Calculated properties

Sn6PbGeSi4 (C222) was studied in DFT (LDA), where its theoretical energy gap equals 0.00 eV. Within HSEsol, the (010) facet of monoclinic cadmium mercury zinc sulfide Cd2HgZn2S5 (Cm, #8) (slab thickness = 6.0 Å) is found to have a theoretical energy gap of 2.63 eV. Within HSE12s, the (0001) facet of hexagonal tin bromide SnBr2 (P6_3/m, #176) (slab thickness = 8.8 Å) is found to have a theoretical energy gap of 3.65 eV. Measurements on bulk SnBr2 (Pnma) find a band gap of 3.4 eV (powder, 300 K, diffuse reflectance). orthorhombic scandium telluride ScTe2 (Immm, #71) was studied in BEEF-vdW, where its theoretical energy gap equals 0.00 eV. The (11-20) facet of hexagonal barium palladium oxide BaPdO3 (P6_3mc, #186) (slab thickness = 8.5 Å) was studied in r²SCAN+rVV10, where its theoretical energy gap equals 1.22 eV. orthorhombic gold gallium selenide AuGaSe2 (Pna2_1, #33) was studied in optB86b-vdW, where its theoretical energy gap equals 1.08 eV. The (001) facet of monoclinic lithium barium tantalum nitride Li3Ba2TaN4 (C2/c, #15) (slab thickness = 9.6 Å) was studied in DFT (r2SCAN), where its theoretical energy gap equals 1.61 eV. triclinic IrLi2Br4Cl2 (P-1, #2) was studied in DFT (LDA), where its theoretical energy gap equals 0.00 eV. The (110) facet of cubic intermetallic HfRhNiSn (F-43m, #216) (slab thickness = 4.5 Å) was studied in DFT (r2SCAN), where its theoretical energy gap equals 0.00 eV. Within hybrid DFT (HSE06), the (11-20) facet of rhombohedral Al2B3P4As (R3m, #160) (slab thickness = 3.5 Å) is found to have a theoretical energy gap of 1.55 eV. Within DFT-PBEsol, a (100) slab of intermetallic BaMgIn3 (~7 Å thick, outermost In replaced by Al) is found to have a theoretical energy gap of 0.00 eV. Within GW (G0W0 from r²SCAN), SnO2 (C2/m) is found to have a theoretical energy gap of 3.26 eV. Measurements on SnO2 (rutile, P42/mnm) find a band gap of 3.5 eV. orthorhombic GaNaPH (Cmc2_1, #36) was studied in PBEsol+D3, where its theoretical energy gap equals 1.84 eV. Within PBEsol+DMFT, the (100) facet of orthorhombic perovskite FeNaF3 (slab thickness = 8.5 Å) is found to have a theoretical energy gap of 4.38 eV. Within hybrid DFT (HSE06), CsNaZnS2 (C2/c) is found to have a theoretical energy gap of 3.54 eV. Within hybrid DFT (HSE06), the (10-11) facet of rhombohedral intermetallic FeNi6 (R-3, #148) (slab thickness = 8.2 Å) is found to have a theoretical energy gap of 0.00 eV.